1. Au5Cu6Zn [Immm]: PBEsol theoretical band gap 0.00 eV
2. At₆Cs₂Po(1 1 1) [Fm3̄m], 6.9 Å thick film: HSE06 theoretical band gap 2.15 eV
3. GeHg₂Te₄ [Fmm2]: LC-ωPBE theoretical band gap 5.43 eV; vs measured: GeHg2Te4 (I-4): band gap = 0.4 eV (polycrystal, Goldsmid-Sharp estimate from the measured Seebeck maximum)
4. Ca2Cu2Sn [C2/c]: HSE06 theoretical band gap 0.00 eV
5. MnBiO4 [Cmmm], (010) surface, 6.7 Å film: r²SCAN theoretical band gap 0.00 eV
6. AgCd2TlS4 [I-42m]: PBE0 theoretical band gap 1.79 eV
7. CHf₂In [R3m]: r²SCAN theoretical band gap 0.00 eV; vs measured: CHf2In (211 MAX phase, P63/mmc): band gap = 0 eV (a metal, no gap)
8. SrRuAlO6 [P312]: PBEsol theoretical band gap 0.00 eV
9. As₂Ga₅N₃ [C2]: HSE06 theoretical band gap 1.50 eV
10. Al₄InN₅(1 0 0) [I4̄], 7.1 Å thick film: HSE06 theoretical band gap 1.61 eV; vs measured: Al0.8In0.2N (alloy, P63mc): band gap = 4.44 eV (film, in the basal plane, 300 K, spectroscopic ellipsometry)
11. ZrNi2Sn [Fm-3m], (110) surface, 8.8 Å film: HSE06 theoretical band gap 0.00 eV; vs measured: bulk ZrNi2Sn (Heusler, Fm-3m): band gap = 0 eV (a metal, no gap)
12. Mg5Zn4 [I4/mmm], (100) surface, 4.4 Å film: r²SCAN theoretical band gap 0.00 eV